Simulation summary

rVV10 predicts that rhombohedral Zr₃VS₈ in R3̄m (remark: without LO-TO splitting) has a highest zone-center phonon frequency of 323 cm-1.
r2SCAN meta-GGA gives monoclinic Co₂Zr₃Ge₄ in C2/m a formation energy of -0.62 eV/atom.
PET-OMAD-S (machine-learned potential) predicts that neutral interstitial N in orthorhombic Hf₄IrZn₃ in Pmmm (32-atom cell, from the pure elements) has a formation energy of -2.11 eV.
LDA (VWN) predicts that cubic TiNb₃CN₃ in Pm3̄m has a density of states within about 0.4 eV of the Fermi level of 0.467 states/eV per atom.
r2SCAN+rVV10 predicts that monoclinic magnesium wolframate (MgWO₄) in C2/c (remark: doubtful) has a hole mass (harmonic mean over directions) of 1.454 m_e.
r2SCAN meta-GGA predicts that a neutral Au-on-Zn antisite (site 3 of 4) in monoclinic Mg₃AuZn₈ in Cm (36-atom cell) has a density of states within about 0.4 eV of the Fermi level of 0.224 states/eV per atom.
DFT (PBEsol) predicts that tetragonal Sc₈CdGa₂₃ in P4/mmm has a density of states within about 0.4 eV of the Fermi level of 0.343 states/eV per atom.
OFR2 gives orthorhombic Hf₅Zn₂Al in Fmmm a density of states within about 0.4 eV of the Fermi level of 0.811 states/eV per atom.
HSE06 hybrid DFT predicts that the (010) face of monoclinic ZnBi₂O₄ in C2/m (5.1 Å film) has a calculated smallest direct gap of 2.952 eV.
r2SCAN meta-GGA gives the (112̄0) face of rhombohedral SrCaNF in R3m (5.4 Å film) a calculated band gap of 0.61 eV.
r2SCAN+SOC predicts that a Lu-for-Pt substitution in Cr3Si-type Ti₃Pt (1 in 8) has a density of states within about 0.4 eV of the Fermi level of 1.130 states/eV per atom.
r2SCAN meta-GGA gives tetragonal MnIrPt₂ in P4/mmm a lattice constant a of 3.852 Å and a lattice constant c of 3.931 Å.
HSE06 hybrid DFT gives a Sc-for-Hf substitution in tetragonal hafnium germanate (HfGeO₄) in P4/nbm (1 in 8) a calculated widest gap near the Fermi level of 5.546 eV, a calculated gap between filled and empty levels of 0.000 eV, a net spin moment of the cell of 1 μB and a largest spin moment on one atom of 0.054 μB.
MGGAC gives the (010) surface of TbTaO4 in C2/c (10.9 Å film) a net magnetic moment of 1.00 μB/atom.
HSE06 hybrid DFT gives the (101) face of tetragonal NaTlO₂ in I4₁/amd (12.8 Å film) a mean distance to the nearest neighbour of 2.159 Å, a distance between the film's outermost nuclei of 11.67 Å and a shortest distance between two atoms of 2.035 Å.
AK13 predicts that monoclinic Y₄N₂SSe₂ in C2/m has a calculated band gap of 2.24 eV.
HSE06 hybrid DFT predicts that a neutral Si-site vacancy (site 1 of 2) in tetragonal ScSi₂TaO₈ in I4̄ (48-atom cell) has a mean outward shift of the defect site's first shell of neighbours of 0.183 Å and a largest shift of a host atom of 0.186 Å.
DFT (PBEsol) gives an Au-for-Ir substitution in tetragonal ZrIr₂Cu in P4/mmm (25% Au) a density of states within about 0.4 eV of the Fermi level of 0.294 states/eV per atom.
r2SCAN meta-GGA predicts that cubic TaIrSi in F4̄3m has a lattice constant a of 5.917 Å.
DFT (PBEsol) predicts that trigonal K₃ErV₂O₈ in P3̄m1 has a lattice constant a of 5.877 Å and a lattice constant c of 7.501 Å. Experimentally, it has a = 5.88, c = 7.604 Å (293 K, diffraction).
HISS gives a neutral In-site vacancy (site 2 of 4) in tetragonal CaSc₂In₉ in P4/mmm (24-atom cell) (remark: doubtful) a density of states within about 0.4 eV of the Fermi level of 0.405 states/eV per atom.
HSE06 hybrid DFT predicts that the (010) face of orthorhombic NbW₃Mo₈ in Cmmm (4.7 Å film) has a density of states within about 0.2 eV of the Fermi level of 1.059 states/eV per atom.
r2SCAN meta-GGA gives tetragonal InGaSbAlAs₄ in I4̄ a density of 4.875 g/cm³, a mean distance to the nearest neighbour of 2.543 Å, a lattice constant a of 5.909 Å, a lattice constant c of 12.35 Å, a mean distance from Ga to its 4 nearest neighbours of 2.493 Å and a mean distance from Sb to its 4 nearest neighbours of 2.789 Å.
HSE06 hybrid DFT gives a neutral Si-site vacancy (site 1 of 3) in monoclinic Mg₃GeSi₄N₈ in C2 (32-atom cell, from the pure elements) a formation energy of 4.76 eV.
optB88-vdW gives Sb substituting for Ti in a sheet of HfZrTi2S8 (1 in 6) (remark: doubtful) a calculated widest gap near the Fermi level of 0.240 eV.
DFT (PBEsol) gives a neutral K vacancy in KMg4Sb3 in P4/mmm (32-atom cell, from the pure elements) a formation energy of 2.44 eV.
r2SCAN meta-GGA predicts that the (101̄0) face of hexagonal Mg₃Y₃AgZn₂ in P6̄2m (19.4 Å film) has a density of states within about 0.2 eV of the Fermi level of 0.914 states/eV per atom.
DFT (PBEsol) gives the (010) surface of TiAl2 in Pmmn (9.4 Å film) a work function of 4.04 eV.
vdW-DF3-opt2 predicts that Mg3PdAl3Ge2 in P-62m has a formation energy of -0.38 eV/atom.
DFT-LDA gives rhombohedral BaSrSbI in R3m a formation energy of -1.65 eV/atom.
r2SCAN meta-GGA gives the (112̄0) face of trigonal PtAu₂ in P3̄m1 (4.3 Å film) a mean distance to the nearest neighbour of 2.748 Å, a distance between the film's outermost nuclei of 2.846 Å and a shortest distance between two atoms of 2.512 Å.
HISS gives rhombohedral Sr₂RuRhO₆ in R3̄ a density of states within about 0.4 eV of the Fermi level of 0.000 states/eV per atom and a largest spin moment on one atom of 1.850 μB.